DFT results

Crystal & Symmetry & System & Theory & Remark & V/N [Å^3/atom] & expt. \\
\hline
trigonal Ga2B6N5P3 & P3m1, No. 156 & - & DFT (r2SCAN) & - & 10 & - \\
rhombohedral Ba3GeS4O & R3m, No. 160 & - & MACE-MPA-0 (machine-learned potential) & - & 29 & - \\
tetragonal Nb2MoRu & P4/mmm, No. 123 & - & DFT (r2SCAN) & - & 16 & - \\
AcLuO2Se & C2/m & - & MACE-MPA-0+D3(BJ) (machine-learned potential) & - & 19 & - \\
tetragonal HfZr3Pt2 & P4mm, No. 99 & - & HISS & - & 20 & - \\
tetragonal Fr2AgBiBr2Cl4 & I4/mmm, No. 139 & - & TM & - & 33 & - \\
InAl3SbAs3 & Pm & - & DFT (r2SCAN) & - & 26 & - \\
PbS2 & Pnnm & - & PET-OMat-S (machine-learned potential) & - & 29 & - \\
hexagonal GaBNAs & P-6m2, No. 187 & - & rev-vdW-DF2 & - & 16 & - \\
LN-type zinc metatitanate & - & - & DFT (LDA) & - & 10 & - \\
orthorhombic TiMo2Al9 & Fmmm, No. 69 & - & EAM (force field) & doubtful: it relaxed to a cell whose proportions differ from the given one's by over 8% & 17 & - \\
BaInGa2Ge & Imm2 & - & DFT (r2SCAN) & - & 25 & - \\
HfTaSi2CGe3 & Cm & - & r2SCAN+SOC & - & 18 & - \\
trigonal LiLuS2 & P-3m1, No. 164 & - & WC & - & 19 & - \\
cubic Ba2SbAsO6 & Fm-3m, No. 225 & - & hybrid DFT (HSE06) & - & 14 & - \\
K2Cd2SnTe4 & C2/m & - & DFT (r2SCAN) & - & 35 & - \\
orthorhombic MnIr2 & Cmmm, No. 65 & - & DFT (PBEsol) & - & 13 & - \\
Heusler HfNi2Sn & - & - & DFT (PBEsol) & - & 15 & volume 15.19 Å³/atom (diffraction) \\
tetragonal CuSc2InN & P4/mmm, No. 123 & - & rev-vdW-DF2 & - & 16 & - \\
tetragonal Be2SSe & P-4m2, No. 115 & under biaxial strain of +2% in the (100) plane & PET-OMAD-S+D3(BJ) (machine-learned potential) & - & 15 & - \\
tetragonal magnesium dichloride & I-42d, No. 122 & - & PET-OMat-S (machine-learned potential) & - & 33 & MgCl2 (P-3m1): volume 22.68 Å³/atom (diffraction) \\
orthorhombic BaHN & Pnma, No. 62 & - & PET-MAD-S 1.6 (machine-learned potential) & - & 18 & - \\
tau-MnAl & P4/mmm & -1% uniaxial strain along [100] & DFT (r2SCAN) & - & 13 & - \\
tetragonal Nb2Ni & I4/mcm, No. 140 & - & DFT (r2SCAN) & - & 16 & - \\